Calculated properties

MACE-MPA-0+D3(BJ) (machine-learned potential) predicts that ScHfTaO6 (P42nm) (+3% uniaxial strain along [100]) has an energy relative to the unstrained cell of 4.379 meV/atom and a uniaxial stress, positive in tension of 4.005 GPa. hybrid DFT (HSE06) gives Mg2CdZnTe4 (R3m, no. 160) a lowest optical phonon at the zone centre (negative if imaginary) of 26.32 cm⁻¹. DD-RSH-CAM predicts that Ba3Sn2O7 (Cmmm, no. 65) ((001) in-plane biaxial strain of +1%) has a computed smallest direct gap of 4.862 eV. DFT-PBEsol predicts that CoBiS (Pmn21, no. 31) (remark: without LO-TO splitting) has a highest zone-center phonon of 345 cm-1. N12 gives LaYAuZn (P4mm, no. 99) an elastic constant C13 of 50.12 GPa, an elastic constant C33 of 97.37 GPa, an elastic constant C44 of 34.33 GPa, a Poisson's ratio (Hill average) of 0.297, a longitudinal speed of sound in a polycrystal of 3.559 km/s and a transverse speed of sound in a polycrystal of 1.912 km/s. DFT (r2SCAN) gives Ta3CrRu4 (Im-3m, no. 229) (constrained to the V3CrRu4 lattice) a computed band gap of 0.00 eV. DFT (LDA) predicts that BrF5 (Cmc21, no. 36) has a volume of 12.9 Å³/atom. DFT (r2SCAN) predicts that BaWP3 (C2/m, no. 12) has a volume of 25.7 Å³/atom. r2SCAN+D3(BJ) gives SiGeCl4 (Pmn21) (+2% biaxial strain in the (100) plane) a lowest optical phonon at the zone centre (negative if imaginary) of 10.67 cm⁻¹. DFT-PBEsol gives TiNbWN3 (Cm, no. 8) a density of states within about 0.2 eV of the Fermi level of 0.130 states/eV per atom, a shear modulus (Hill average) of 244.6 GPa, a Young's modulus (Hill average) of 594.8 GPa, a Poisson's ratio (Hill average) of 0.216, a longitudinal speed of sound in a polycrystal of 8.155 km/s and a transverse speed of sound in a polycrystal of 4.911 km/s. DFT-PBEsol predicts that Mg2BeHg3Se3Te3 (Cm) (remark: without LO-TO splitting) has a highest zone-center phonon of 386 cm-1. When Li2IrIn (Fm-3m) is measured, the volume is 17.01 Å³/atom (diffraction). rSCAN predicts that Li2IrIn (F-43m, no. 216) has a volume of 15.4 Å³/atom.